formula  symmetry  case  theory  result  experiment
wurtzite-derived Zn2PN3  -  point defect Sb_P, 25% Sb substitution  r2SCANh  theoretical widest gap near the Fermi level 3.041 eV; theoretical gap between filled and empty levels 3.041 eV  undoped Zn2PN3 (Cmc21): band gap = 3.7 eV (powder, diffuse reflectance)
HgZnC4N4S4  P1  neutral C-on-N antisite, 28-atom cell  HSE06  theoretical widest gap near the Fermi level 1.765 eV; theoretical gap between filled and empty levels 1.545 eV; net spin moment of the cell 1 μB; largest spin moment on one atom 0.160 μB  -
monoclinic LiSeAsS  Pm, monoclinic  -  HSE06  theoretical widest gap near the Fermi level 0.538 eV; theoretical gap between filled and empty levels 0.538 eV  -
orthorhombic Li2SiO3  Cmc2_1, orthorhombic  -  HSEsol  theoretical widest gap near the Fermi level 6.958 eV; theoretical gap between filled and empty levels 6.958 eV  -